Calculated properties

Within MACE-MPA-0 (machine-learned potential), palmierite-type O8Sr3V2 ((10-10) biaxial strain, ε = +1%) is found to have a V/N of 14.8 Å³/atom. When unstrained O8Sr3V2 (R-3m) is measured, the volume is 14.10 Å³/atom (diffraction). hexagonal Co3FeNi3 (P63/m) (-3.6% (0001) biaxial strain, out-of-plane dimension fixed) was studied in rVV10, where its DOS within ~0.4 eV of EF equals 0.820 states/eV per atom, its spin polarisation in the vicinity of the Fermi level equals -32.24 % and its max. atomic spin moment ms equals 2.499 μB. Within DFT (r2SCAN), t-HfO2 (+4.5% shear, axes [001] and [110]) is found to have an energy relative to the unstrained structure of 1.532 meV atom⁻¹ and a tangential stress of 1.007 GPa. rhombohedral Ta5W3 (R32) (+2% axial strain along [0001] at fixed cross-section) was studied in DFT (r2SCAN), where its average nearest-neighbor distance equals 2.691 Å, its min. W–1NN distance equals 2.618 Å and its largest W–ligand distance in the first coordination shell equals 3.264 Å. tetragonal BaCdGa2Pt (I-4m2) (-2.25% [110] uniaxial strain) was studied in DFT (r2SCAN), where its DOS within ~0.2 eV of EF equals 0.616 states/eV per atom, its energy relative to the unstrained structure equals 1.365 meV atom⁻¹ and its axial stress under uniaxial loading (tensile positive) equals -0.922 GPa. Within HSE06+D3, Hf4Se5S3 (Pm) (Pm order with 46% unlike pairs) is found to have a volumetric mass density of 6.696 g/cm3, an average nearest-neighbor distance of 2.583 Å, a unit-cell edge length a of 6.390 Å, a cell parameter along the b axis of 3.692 Å, a c lattice constant of 12.83 Å and an interaxial angle β in the conventional cell of 99.06 deg. CdHgZn2Te4 (Amm2) (Cm order with 46% unlike pairs) was studied in hybrid DFT (HSE06), where its formation energy equals -0.51 eV/atom. C4H5BrN2O (P-1) (-3% biaxial strain in the (001) plane) was studied in HSE06+BSE, where its EB of the lowest-lying direct exciton equals 1.534 eV, its lowest dipole-allowed exciton energy equals 3.883 eV and its RI at 589 nm (incl. excitons) equals 1.834. orthorhombic Ba2O5W (Pnma) ((001) biaxial strain, ε = +1%) was studied in DFT (PBEsol), where its computed minimum vertical band gap equals 2.879 eV. In experiments on unstrained Ba2O5W (Pnma), the band gap is 3.9 eV (powder, UV-vis diffuse reflectance). N (C2/c) was studied in DD-r²SCANH, where its computed minimum vertical band gap equals 15.05 eV. In experiments on N2 (Pa-3), the optical gap is 8.5 eV (film, 6 K, VUV absorption). tetragonal Be2HgTe5Zn2 (I-4m2) was studied in GW (G0W0 from r²SCAN), where its computed E_gap equals 2.21 eV. rhombohedral Al7Mo6 (R-3m) was studied in PET-OMat-S (machine-learned potential) (remark: without LO-TO splitting), where its top zone-centre optical mode equals 569 cm-1. Within r²SCAN+rVV10, trigonal Sb4SnTe7 (P-3m1) is found to have a formation energy of -0.16 eV/atom. In the lab, it shows a formation enthalpy of -202.4 kJ/mol (298 K, EMF measurements). Within EAM (force field), cubic MgNi4Ti (F-43m) is found to have a longitudinal sound velocity vl (polycrystalline) of 5.668 km s⁻¹, an aggregate shear-wave velocity VS of 2.933 km s⁻¹ and a ΘD (elastic) of 406.7 K. Within hybrid DFT (HSE06), CsK2AsO4 (I-42m) is found to have a unit-cell edge length a of 6.407 Å, a c lattice constant of 8.038 Å, a volumetric mass density of 3.523 g/cm3, an average nearest-neighbor distance of 2.134 Å, a min. Cs–1NN distance of 3.272 Å and a largest Cs–ligand distance in the first coordination shell of 3.361 Å. monoclinic Al2As3Ga4P3 (Pm) (+3.6% axial strain along [100] at fixed cross-section) was studied in GFN1-xTB (tight binding), where its energy relative to the unstrained structure equals 9.820 meV atom⁻¹ and its axial stress under uniaxial loading (tensile positive) equals 3.766 GPa. Within DFT (r2SCAN), Au2ZnGeS4 (Pmn21) is found to have a formation energy of -0.32 eV/atom. Ca3MgIn16 (Pm) was studied in DFT (PBEsol), where its avg. 1NN shell distance (In site) equals 3.085 Å. Within DFT (PBEsol), tetragonal FeMnPb2 (P4/mmm) (remark: doubtful: the cell is unstable against strain in DFT) is found to have an elastic stiffness c11 of 61.77 GPa, an elastic stiffness c12 of 88.48 GPa, an elastic stiffness c13 of 56.79 GPa, an elastic stiffness c33 of 59.12 GPa and an elastic stiffness c44 of -3.15 GPa. Within DFT (r2SCAN), Pt5LiAg2 (I4/mmm) (+1.5% biaxial strain in the (001) plane) is found to have a computed E_gap of 0.00 eV. Within DFT (PBEsol), tetragonal Fe4Ti3V (P4/mmm) is found to have a computed E_gap of 0.00 eV. ZnPo (F-43m) was studied in PET-MAD-S 1.6 (machine-learned potential), where its formation energy equals -0.34 eV/atom. Within hybrid DFT (HSE06), trigonal Hg2Sb2Zn (P3m1) is found to have a DOS within ~0.2 eV of EF of 0.321 states/eV per atom. SrSi6 (P4/mmm) was studied in hybrid DFT (HSE06) (remark: doubtful: it includes the strain energy of another functional's geometry), where its formation energy equals 0.33 eV/atom.